At the MS-B86bl level, HfAu in P4/nmm shows a density of states within about 0.2 eV of the Fermi energy of 0.487 states/eV per atom and an average band velocity magnitude at EF of 5.082 10⁵ m/s.
According to PBEsol, tetragonal aluminum nitride in P42/mnm, tetragonal (at 6 GPa) has a volume of 10.6 Å3/atom. In the lab, AlN (P63mc) at ambient pressure shows a volume of 10.43 Å³/atom (diffraction).
According to r2SCAN, orthorhombic Y2Na2S2TeSe in Amm2, orthorhombic has a calculated density of 4.078 g/cm3, an average nearest-neighbor distance of 2.794 angstrom, a unit-cell parameter a of 4.097 angstrom, a b-axis length of 9.184 angstrom, a unit-cell parameter c of 10.70 angstrom and an average distance between Se and its 7 nearest neighbours of 3.039 angstrom.
At the PBEsol level, HfZr2Cu in P4/mmm (-0.8% biaxial strain in the (001) plane) shows a minimum optical phonon frequency ω_min at the Γ point (imaginary modes negative) of 93.76 cm⁻¹.
According to PBEsol, hexagonal Sc2AlO (scandium aluminum oxide) in P63/mmc, hexagonal (remark: without LO-TO splitting) has an ω_max(Γ) of 453 cm⁻¹.
According to MACE-MPA-0+D3(BJ) (machine-learned potential), InGaSeTe in P3m1 (-1.5% biaxial strain in the (0001) plane) has a volume of 29.1 Å3/atom.
At the GFN1-xTB (tight binding) level, HfTi3N4 in I4/mmm shows a volume of 9.4 Å3/atom.
According to LDA, monoclinic NaLiRb2S2 (sodium lithium rubidium sulfide) in C2, monoclinic has a volume of 27.2 Å3/atom.
According to HSE06, rhombohedral ordered MoS1.75Te0.25 in R3m, rhombohedral has a volume of 18.9 Å3/atom.
According to PBEsol, monoclinic ZrWMoN2 (zirconium tungsten molybdenum nitride) in Cc, monoclinic has a bulk modulus of 302 GPa.
According to optB88-vdW, orthorhombic ordered TaAl1.5In0.5 in Fmmm, orthorhombic has a calculated band-gap energy of 0.00 eV.
At the CAM-B3LYP level, cubic intermetallic MgZrIrAl in F-43m, cubic shows a minimum optical phonon frequency ω_min at the Γ point (imaginary modes negative) of 156.7 cm⁻¹.
At the r2SCAN level, Nb2Se5 in C2/c shows a calculated band-gap energy of 0.00 eV.
At the HSE06 level, cubic KLiGeCl6 in F-43m, cubic shows a calculated density of 2.393 g/cm3, an average nearest-neighbor distance of 2.547 angstrom, a unit-cell parameter a of 9.725 angstrom and a mean Li-site bond distance (CN = 12) of 3.441 angstrom.
According to PBEsol, orthorhombic intermetallic WMoRuNi in Pmmm, orthorhombic has an electron-phonon resistivity at 300 K of 13.3 μΩ·cm.
At the PBEsol level, monoclinic Hf6Al3CN2 in C2/m, monoclinic shows a volume of 15.7 Å3/atom.